Simulation summary

HfWN2 (P-6m2), (11-20) surface, 4.4 Å film by LDA => average DOS within approximately ±0.2 eV of the Fermi level 0.765 states/eV per atom
Ga2AlAs3 (Cm), Se substituting for As (next to 1 Al and 3 Ga), under -1% of biaxial strain in the (001) plane, 1 in 15 by GGA-PBEsol => length of lattice vector a 7.012 angstrom, b-axis lattice constant 11.91 angstrom, length of lattice vector c 3.973 angstrom, average of the 4 shortest interatomic distances from the doping site 2.547 angstrom, lattice volume change on a per-atom basis 0.788 %
Mg4Si3GeN8 (#1) by PBE0@PBE => theoretical Eg 6.02 eV
GaAl3As4 (#12), Se dopant on an As site (next to 3 Al and 3 Ga), biaxial ε∥ = -1.2% on (11-20), 6.25% Se by LDA => average DOS within approximately ±0.4 eV of the Fermi level 0.266 states/eV per atom
AlBN2 (R3m), (11-20) surface, 5.7 Å film by rev-vdW-DF2 (remark: doubtful: it includes the strain energy of another functional's geometry) => surface energy σ 1.11 J m-2
(11-20) In2PSb surface (#160), t_film = 4.4 Å by GGA-PBEsol => conduction band minimum below the vacuum level 3.65 eV
(001) rock-salt TiN surface (#225), t_film = 8.5 Å by MEAM (force field) => surface energy σ 1.30 J m-2
YSc2InN4 (I4/mmm), S substituting for N (next to 1 In, 4 Sc and 1 Y), 1 in 16 by SevenNet-0 (machine-learned potential) => substitutional energy 0.39 eV
Ca2ZnN2 (#139) by HSE06@PBE => theoretical maximum bandgap in the neighbourhood of the Fermi energy 1.824 eV, theoretical HOMO-LUMO gap 1.824 eV [experiment: optical gap 1.6 eV (roughly, an indirect gap, at 300 K, by diffuse reflectance, on a polycrystal)]
Cu3Ge (#187), Fe dopant on a Cu site (next to 12 Cu), 8.33% Fe-doped by GGA-PBEsol => average DOS within approximately ±0.4 eV of the Fermi level 0.513 states/eV per atom, spin polarization around the Fermi energy -33.89 %, M_tot per cell 2.631 μB, largest local magnetic moment (spin contribution) 2.673 μB
Li2Ga, (010) film, thickness ≈ 9 Å, Pd substituted for the outermost Li by GGA-PBE => average DOS within approximately ±0.2 eV of the Fermi level 0.489 states/eV per atom
TiVCo4Sn2 (P4/mmm) by GGA-PBEsol => volume per atom 13.3 Å^3/atom